First-principles data

PbGe3 (space group R-3m), constrained to the SnGe3 lattice / PBEsol / calculated band gap: 0.00 eV
GaAgGeSe4 (space group I-4), under uniaxial strain of +2.4% in the [100] direction / ωB97X / calculated band gap: 6.47 eV [experimental value: unstrained GaAgGeSe4 (tetragonal): band gap 2.27 eV]
Mg3TiAg4 (space group P4/mmm), on the lattice of Mg3ScAg4 / HSE06 / calculated band gap: 0.00 eV
Al2InP3 (space group Cc) / SOGGA11-X / calculated band gap: 4.09 eV
RuSrTeO6 (space group P312), under uniaxial strain of -1.6% in the [0001] direction / HSE06 / calculated band gap: 1.90 eV
NiLiO2 (space group P21/c) / PBEsol+DMFT / calculated band gap: 0.29 eV [experimental value: NiLiO2 (R-3m): band gap 0.4 eV (powder)]
NaAg4Cl5 (space group I4/mmm), +1.5% uniaxial strain along [001] / HSE06 / calculated band gap: 2.59 eV
Cs3LaY2S6 (space group Cm) / r2SCAN / calculated band gap: 2.82 eV
W3Te5Se (space group Cm) / PBE0-1/3 / calculated band gap: 2.36 eV
V2MgS6 (space group C2/m), +3% biaxial strain in (001), no Poisson relaxation / LDA / calculated band gap: 0.60 eV
Rb2PtSe2 (space group Immm) / r2SCAN / calculated band gap: 1.26 eV
Ga3Ni2Co (space group P4/mmm), pressure: 6 GPa / r2SCAN+rVV10 / calculated band gap: 0.00 eV